Calculated properties

Crystal & Space group & System & Functional & Remark & Result & experiment \\
\hline
Nb3Mn & Immm & - & r2SCAN + SOC & - & magnetic anisotropy energy density 0.30 MJ/m³; anisotropy energy E$_{ani}$ 0.13 meV per magnetic atom & - \\
double perovskite RuNiLa$_{2}$O$_{6}$ & - & - & r2SCAN+U & - & Ru rms displacement from equilibrium along a, ⟨u_a²⟩^(1/2), at 298 K 0.057 Å; square root of the b-axis mean-square displacement of Ru at 298 K 0.060 Å; rms displacement of Ru along c at 298 K 0.057 Å; O rms displacement from equilibrium along a, ⟨u_a²⟩^(1/2), at 298 K 0.083 Å; square root of the b-axis mean-square displacement of O at 298 K 0.091 Å; rms displacement of O along c at 298 K 0.085 Å & - \\
TaLi$_{7}$O$_{6}$ & R3 & O$_{i}$ center & r2SCAN with HSE06 band edges & - & crossing-point barrier for nonradiative multiphonon hole capture by the center in charge state -1 0.16 eV & - \\
GaRu$_{8}$Fe$_{4}$Si$_{3}$ & R$\bar{3}$m & - & r2SCAN + SOC & - & magnetic anisotropy energy density 0.20 MJ/m³ & - \\
antiperovskite BiCa$_{3}$N & Pm$\bar{3}$m & N$_{i}$ center & DD-RSH-CAM & - & (0/1+) donor level above the valence band 0.60 eV; donor ionization energy (0/1+) 0.48 eV; acceptor ionization energy (1-/0) 0.77 eV; (1-/0) acceptor level below the conduction band 0.31 eV & - \\
AlZn$_{2}$CuS$_{4}$ & I$\bar{4}$2m & - & GW (G0W0@r2SCAN) & - & computed smallest valence-to-conduction band separation at the same k-point 3.31 eV; computed band gap in the presence of spin-orbit coupling 3.30 eV; computed minimum direct band gap with spin-orbit coupling 3.30 eV & - \\
Ir$_{2}$RhFe & I4/mmm & - & r²SCAN & - & electric field gradient (EFG) V$_{zz}$ at iridium nuclei 4.14 ×10²¹ V/m²; (V$_{xx}$ − V$_{yy}$)/V$_{zz}$ at the Ir site 0.00 & - \\
Au$_{2}$Ag$_{3}$Ge & Imma & - & r²SCAN & - & electric field gradient (EFG) V$_{zz}$ at gold nuclei -11.4 ×10²¹ V/m²; (V$_{xx}$ − V$_{yy}$)/V$_{zz}$ at the Au site 0.96; Au quadrupolar coupling constant C$_{Q}$ (absolute value) 150 MHz; max. NQR freq. (Au) 86.0 MHz & - \\
rhombohedral YOF(0001) with a cubic PbSe(111) overlayer & - & - & r2SCAN+rVV10 with HSE06 band edges & this method missed its lab check & electron barrier from YOF into PbSe -2.95 eV & - \\
IrFePb$_{2}$O$_{8}$ & Cmmm & 193Ir Mössbauer parameters & r²SCAN & - & iridium quadrupole splitting Δ 3.21 mm/s; electric field gradient (EFG) V$_{zz}$ at iridium nuclei 20.4 ×10²¹ V/m²; (V$_{xx}$ − V$_{yy}$)/V$_{zz}$ at the Ir site 0.35 & - \\
OsK$_{2}$Rb$_{3}$O$_{6}$ & C2/m & - & r²SCAN & - & electric field gradient (EFG) V$_{zz}$ at osmium nuclei 19.6 ×10²¹ V/m²; (V$_{xx}$ − V$_{yy}$)/V$_{zz}$ at the Os site 0.03 & - \\
AuPt$_{3}$Sr$_{4}$ & Pmm2 & - & r²SCAN & - & electric field gradient (EFG) V$_{zz}$ at gold nuclei 20.7 ×10²¹ V/m²; (V$_{xx}$ − V$_{yy}$)/V$_{zz}$ at the Au site 0.39; Au quadrupolar coupling constant C$_{Q}$ (absolute value) 274 MHz; max. NQR freq. (Au) 141 MHz & - \\
Ni4PtCu4 & I4/mmm & - & r²SCAN & - & electric field gradient (EFG) V$_{zz}$ at platinum nuclei 5.33 ×10²¹ V/m²; (V$_{xx}$ − V$_{yy}$)/V$_{zz}$ at the Pt site 0.26 & - \\
Al$_{4}$Au$_{2}$Sr$_{3}$ & C2/m & - & r²SCAN & - & electric field gradient (EFG) V$_{zz}$ at gold nuclei -12.8 ×10²¹ V/m²; (V$_{xx}$ − V$_{yy}$)/V$_{zz}$ at the Au site 0.65; Au quadrupolar coupling constant C$_{Q}$ (absolute value) 169 MHz; max. NQR freq. (Au) 90.4 MHz & - \\
OsEu$_{6}$O$_{12}$ & R$\bar{3}$ & - & r²SCAN & - & electric field gradient (EFG) V$_{zz}$ at osmium nuclei -4.34 ×10²¹ V/m²; (V$_{xx}$ − V$_{yy}$)/V$_{zz}$ at the Os site 0.00; Os quadrupolar coupling constant C$_{Q}$ (absolute value) 90.2 MHz; max. NQR freq. (Os) 45.1 MHz & - \\
Cs3Cu2I5 & Pnma & on the r2SCAN+rVV10 structure & G0W0@HSE06 & - & computed band-gap energy 4.95 eV & optical gap = 4.1 eV (300 K, lowest peak of the photoluminescence excitation spectrum) \\
IrRuMg$_{4}$Ge$_{2}$ & P$\bar{6}$m2 & - & r²SCAN & - & luminous transmittance T$_{lum}$ for a 10 nm thin film 32 % & - \\
Ce$_{2}$RbS$_{6}$ & Immm & - & HSE & - & computed band-gap energy 0.82 eV & - \\
Cu$_{2}$MgBa$_{2}$ & R$\bar{3}$m & - & r2SCAN+rVV10 & - & electric field gradient (EFG) V$_{zz}$ at barium nuclei 1.05 ×10²¹ V/m²; Ba quadrupolar coupling constant C$_{Q}$ (absolute value) 5.97 MHz; max. NQR freq. (Ba) 2.98 MHz; electric field gradient (EFG) V$_{zz}$ at magnesium nuclei 2.76 ×10²¹ V/m² & - \\
Ti2CoNi & P4/mmm & - & r2SCAN + SOC & - & magnetic anisotropy energy density -0.085 MJ/m³; anisotropy energy E$_{ani}$ -0.028 meV per magnetic atom & - \\
Bi(0001)/Sr-terminated SrVO$_{3}$(001) (cubic perovskite type) & - & - & r2SCAN+rVV10 & - & equilibrium interface separation d$_{eq}$ 3.37 Å & - \\
CaCoP4O12 & C2/c & at 300 K & r2SCAN+U & - & frequency below which phonons contribute 90% of κ$_{L}$ in 100 nm grains 224 cm-1 & - \\
HgFe(SCN)4 & I-4 & - & r²SCAN & - & rms displacement of N along c at 298 K 0.232 Å; rms thermal displacement of N atoms normal to the c axis at 298 K 0.194 Å; rms displacement of S along c at 298 K 0.214 Å; rms thermal displacement of S atoms normal to the c axis at 298 K 0.194 Å & - \\
K2PtCl6-type RhCs$_{2}$Cl$_{6}$ & - & - & r2SCAN+rVV10 & - & mean Cs Bader volume 34.4 Å3; mean Rh Bader volume 12.6 Å3; mean Cl Bader volume 29.0 Å3 & - \\